DFT (r2SCAN) gives trigonal HfMoC in No. 156 an average volume per atom of 14.1 Å^3/atom.
DFT-PBE predicts that wurtzite boron nitride has an electron effective mass of 0.42 m_0.
PW91 predicts that NiAs-type SnCu (+1% uniaxial strain along [0001]) has an electronic DOS in a window of about ±0.2 eV centered on the Fermi energy of 0.342 states/eV per atom, a mean Fermi speed of 11.62 10⁵ m/s, an energy difference ΔE with respect to the unstrained lattice of 0.648 meV/atom and a uniaxial stress (+ tensile, − compressive) of 1.090 GPa.
DFT-PBEsol gives cubic indium phosphide in No. 216 (-0.75% uniaxial strain along [001]) a crystal density of 4.776 g/cm^3, a nearest-neighbor distance averaged over all atoms of 2.544 Å, a shortest bond length from In to its first coordination sphere of 2.544 Å, a distance from indium to the furthest atom in its first coordination sphere of 2.544 Å and a strain averaged over the two transverse directions of 0.272 %. In experiments on unstrained InP (F-43m), the density is 4.79 g/cm³ (theoretical density).
DFT (LDA) predicts that tetragonal ordered In$_{0.25}$Al$_{0.75}$P in No. 115 (remark: doubtful) has an electron effective mass of 0.32 m_0.
DFT-PBEsol predicts that trigonal TaRuCN in No. 156 has an electronic DOS in a window of about ±0.2 eV centered on the Fermi energy of 0.350 states/eV per atom, a mean Fermi speed of 5.817 10⁵ m/s, a direction-averaged Drude plasma frequency of 5.521 eV, an in-plane Drude plasma frequency of 4.544 eV, a c-axis Drude plasma frequency of 7.082 eV and a direction-averaged ρλ of 11.47 10⁻¹⁶ Ω m².
GW (G0W0@PBE) predicts that AlSb in F-43m has a calculated band gap of 1.70 eV. In experiments on it, the band gap is 1.6 eV (sphalerite, 298 K).
DFT (r2SCAN) gives LaCu2 in P6/mmm an in-plane ρ$_0$ × λ (⊥ c) of 10.07 10⁻¹⁶ Ω m² and a ρλ figure of merit for c-axis transport of 15.69 10⁻¹⁶ Ω m².
DFT (r2SCAN) predicts that YP in Fm-3m (remark: doubtful) has an intrinsic resistivity at 300 K of 33.8 μΩ·cm.
DFT-PBEsol predicts that rhombohedral Ba$_2$SrAl$_3$Ge$_3$H$_3$ in No. 146 has a longitudinal wave speed c$_L$ in a polycrystal of 4.790 km/s, a shear sound speed (polycrystalline) of 2.969 km/s and a Debye temperature (elastic) of 358.8 K.
RPBE gives trigonal ordered Sn$_{0.25}$Si$_{0.75}$ in No. 156 (-0.8% biaxial strain in the (0001) plane) an average volume per atom of 24.2 Å^3/atom.
HSE06@PBE predicts that rock-salt CaS in Fm-3m has a calculated band gap of 3.50 eV. Experiment gives it a band gap of 4.4 eV (indirect).
DFT-PBEsol predicts that hexagonal Lu (lutetium) in No. 194 (at 1 GPa) has an electronic DOS in a window of about ±0.2 eV centered on the Fermi energy of 1.556 states/eV per atom, a mean Fermi speed of 3.421 10⁵ m/s, an isotropic shear modulus μ (Hill approximation) of 37.10 GPa, a polycrystalline Young's modulus (Hill) of 90.70 GPa, an elastic tensor component C$_{11}$ of 105.3 GPa and an elastic tensor component C$_{12}$ of 32.50 GPa. Experiment gives Lu (P63/mmc) at ambient pressure a Young's modulus of 68.6 GPa, a C11 of 86.23 GPa (single crystal, ultrasonic) and a C12 of 32 GPa (single crystal). Experiment gives Lu (hcp, P63/mmc) at ambient pressure a shear modulus of 27.1 GPa (300 K).
PET-OMAD-S (machine-learned potential) predicts that cubic ordered Al$_{0.75}$In$_{0.25}$ in No. 221 has an enthalpy of formation of 0.13 eV per atom.
r2SCAN+D3(BJ) predicts that half-Heusler lithium zinc phosphide (-1.5% uniaxial strain along [001]) has an energy difference ΔE with respect to the unstrained lattice of 1.589 meV/atom and a uniaxial stress (+ tensile, − compressive) of -1.985 GPa.
Stillinger-Weber (force field) gives hexagonal gallium nitride (-1.6% biaxial strain in the (11-20) plane) an average volume per atom of 11.3 Å^3/atom. In experiments on unstrained GaN (P63mc), the volume is 11.52 Å³/atom (diffraction).
PBE+SOC gives L12 HfRh$_3$ (-3.6% biaxial strain in the (001) plane, other dimensions held) an electronic DOS in a window of about ±0.2 eV centered on the Fermi energy of 0.781 states/eV per atom and a mean Fermi speed of 4.732 10⁵ m/s.
DFT-PBEsol predicts that tetragonal RhIrAl$_2$ in No. 123 has an average volume per atom of 13.2 Å^3/atom.
DFT (LDA) gives Al3P2As in P3m1 (remark: without LO-TO splitting) a maximum zone-center phonon frequency (no LO-TO splitting) of 440 cm⁻¹.
DFT (LDA) predicts that wurtzite cadmium telluride in No. 186 (at 3 GPa) has a calculated smallest direct gap of 0.861 eV. Measurements on CdTe (P63mc) find a band gap of 1.47 eV (film, UV-Vis absorption).
DFT (r2SCAN) predicts that rhombohedral AlCu in No. 166 has an in-plane ρ$_0$ × λ (⊥ c) of 7.104 10⁻¹⁶ Ω m² and a ρλ figure of merit for c-axis transport of 10.60 10⁻¹⁶ Ω m².
DFT (r2SCAN) predicts that cubic ZrNbMo$_2$ in No. 225 has a direction-averaged Drude plasma frequency of 8.063 eV, a direction-averaged ρλ of 5.356 10⁻¹⁶ Ω m², a ν$_{VRH}$ of 0.417, a longitudinal wave speed c$_L$ in a polycrystal of 5.074 km/s, a shear sound speed (polycrystalline) of 1.910 km/s and a Debye temperature (elastic) of 248.6 K.
DFT-PBEsol gives rhombohedral B$_6$P (boron subphosphide) in No. 166 (+1.2% biaxial strain in the (0001) plane) (remark: without LO-TO splitting) a maximum zone-center phonon frequency (no LO-TO splitting) of 1041 cm⁻¹.
DFT (r2SCAN) gives tetragonal YScIn$_2$N$_4$ in No. 99 an electron effective mass of 0.34 m_0.